Computed values

We ran LDA on AlN in Fm-3m (+1.6% uniaxial strain along [111]) and found that its volume is 8 Å³ per atom. Experimentally, unstrained AlN (P63mc) has a volume of 10.43 Å³/atom (diffraction).

We ran r²SCAN on tetragonal lanthanum orthovanadate in No. 141 (3 GPa) and found that its volume is 15 Å³ per atom. Experimentally, LaVO4 (P21/c) at ambient pressure has a volume of 13.90 Å³/atom (293 K, diffraction).

We ran HSE on NiRh<sub>3</sub>Mg<sub>4</sub> in No. 166 and found that its volume is 14 Å³ per atom.

We ran r²SCAN on chalcopyrite cadmium germanium diarsenide (2 GPa) and found that its volume is 25 Å³ per atom.

We ran GGA-PBEsol on GaCoRuHf in No. 216 and found that its volume is 14 Å³ per atom.

We ran GGA-PBEsol on ordered In<sub>0.75</sub>Al<sub>0.25</sub>P<sub>0.75</sub>As<sub>0.25</sub> in No. 38 and found that its volume is 25 Å³ per atom.

We ran vdW-DF2 on NaKAsH in No. 156 and found that its volume is 26 Å³ per atom.

We ran ωB97X on RbBa2SbO in P4/mmm and found that its volume is 33 Å³ per atom.

We ran HSE on SbAl2B2As5 in R3m and found that its volume is 20 Å³ per atom.

We ran r²SCAN on SnInRbBr<sub>6</sub> in No. 149 and found that its volume is 39 Å³ per atom.

When Al<sub>3</sub>Ni<sub>2</sub>Rh in No. 123 is calculated with r²SCAN, the volume is 12 Å³ per atom.

We ran GGA-PBEsol on Li3BN2 in P42/mnm (at 5 GPa) and found that its volume is 9 Å³ per atom. Measurements on Li3BN2 (P42/mnm) at ambient pressure find a volume of 9.45 Å³/atom (diffraction).